First-principles data

1. ordered Hf0.5Zr0.5GeO4 (space group I-4): HSE06@PBE calculated largest gap near EF 6.157 eV, calculated highest occupied to lowest unoccupied eigenvalue gap 6.157 eV
2. Ga3Al2As5 (space group Cm), Zn substituting for Ga (site 1 of 3), 1 in 9: r2SCAN meta-GGA (remark: doubtful) energy of substitution 0.78 eV
3. In2GaAl3P6 (space group Cm): GFN1-xTB (tight binding) VRH shear modulus G 32.81 GPa, Young's modulus (Voigt–Reuss–Hill average) 85.07 GPa, maximum zone-centre phonon frequency ω_max of the modelled cell 376.1 1/cm, alloy formation enthalpy from the R3m parent compounds GaAlP2 and InAlP2 -36.34 meV atom⁻¹
4. Na2ClF (space group P4/mmm): DFT (PBE) Debye temperature ΘD from the average sound velocity 358.2 K
5. modified-fluorite ruthenium dioxide: r2SCAN meta-GGA average volume per atom 9.4 A^3/atom; vs measured: RuO2 (P42/mnm): volume 10.45 Å³/atom (diffraction)
6. γ-stannous fluoride (001) (space group P4_12_12), 6.2 Å film: DFT-LDA (remark: doubtful: it includes the strain energy of another functional's geometry) surface energy per unit area 0.55 J/m^2
7. MgZn4S5, (11-20) film, about 8 Å thick (on the ordered crystal's own axes), with Te for the outermost S: r2SCAN meta-GGA calculated direct band gap 2.772 eV
8. Ni2Ag3 (space group C2/m): DFT (PBEsol) lattice parameter a 9.284 Å, b 2.748 Å, cell length c 6.763 Å, calculated density 10.38 g/cm3, mean NN distance 2.531 Å, interaxial angle β in the conventional cell 125.1 deg
9. ordered Ta0.5Nb0.5As0.5P0.5 (space group Imm2), neutral tantalum vacancy defect, 36-atom cell, from the pure elements: PW91 (remark: doubtful: it includes the strain energy of another functional's geometry) formation enthalpy 3.63 eV
10. L21-TiNi2Al (110), 4.2 Å film: DFT-LDA work function Φ 4.51 eV
11. PdNi2 (010) (space group Immm), 3.5 Å film: PET-OMat-S (machine-learned potential) surface energy per unit area 1.93 J/m^2
12. ordered MgSn0.25Si0.75N2 (space group P-4), neutral hydrogen at an interstitial site, 32-atom cell, from the pure elements: DFT (PBE) (remark: doubtful: it includes the strain energy of another functional's geometry) formation enthalpy 2.56 eV
13. ordered Hf0.5Ti0.5O2 (space group Pc): LAK (remark: doubtful: it includes the strain energy of another functional's geometry) E_f -3.66 eV/atom; vs measured: HfTiO4 (orthorhombic alpha-PbO2 type, disordered, Pbcn): formation enthalpy -2034 kJ/mol (powder, 298 K, oxide-melt solution calorimetry with tabulated oxide enthalpies)
14. ordered Sn0.25Si0.25Ge0.5 (space group Pmn2_1), substitutional indium impurity at the tin site, 1 in 8: DFT-LDA density of states within about 0.4 eV of the Fermi energy 0.098 states/eV per atom
15. hafnium ditelluride (space group P-3m1), 2D form, 2 layers: PBE+D3(BJ) work function Φ 4.75 eV
16. PtPdTe4 (010) (space group C2/m), 6.1 Å film: DFT-LDA (remark: doubtful) density of states within about 0.2 eV of the Fermi energy 0.395 states/eV per atom
17. Na3AgC2O6 (space group P-6m2): r2SCAN meta-GGA average volume per atom 12.1 A^3/atom
18. MnFePt6 (space group Fm-3m): PET-OMat-S (machine-learned potential) (remark: not the ground state) average volume per atom 15.0 A^3/atom
19. mackinawite (iron(II) sulfide), 2D form, 3 layers: r2SCAN+rVV10 (remark: doubtful) density of states within about 0.2 eV of the Fermi energy 0.485 states/eV per atom
20. MoOSe (001) (space group P2_13), 5.6 Å film: r2SCAN meta-GGA (remark: doubtful: the cells may differ in a second way, such as a distortion that only some of them made, so their differences needn't come from the stated change) surface energy per unit area -0.20 J/m^2
21. yttrium nickel borocarbide (100) (space group I4/mmm), 7.1 Å film: DFT (PBE) mean NN distance 1.835 Å, film thickness t from the outermost nuclear positions 5.511 Å, shortest interatomic distance 1.458 Å
22. ordered PbS0.8Se0.2 (space group I4/mmm): PET-OMAD-S (machine-learned potential) E_f -0.54 eV/atom
23. CdHg2Zn3Se3Te3 (space group P31m): DFT (PBEsol) maximum zone-centre phonon frequency ω_max of the modelled cell 192.4 1/cm, alloy formation enthalpy from the P3m1 parent compounds HgZnSeTe and CdZnSeTe 0.245 meV atom⁻¹
24. Ta2VC3 (space group Immm): DFT (PBEsol) average volume per atom 10.3 A^3/atom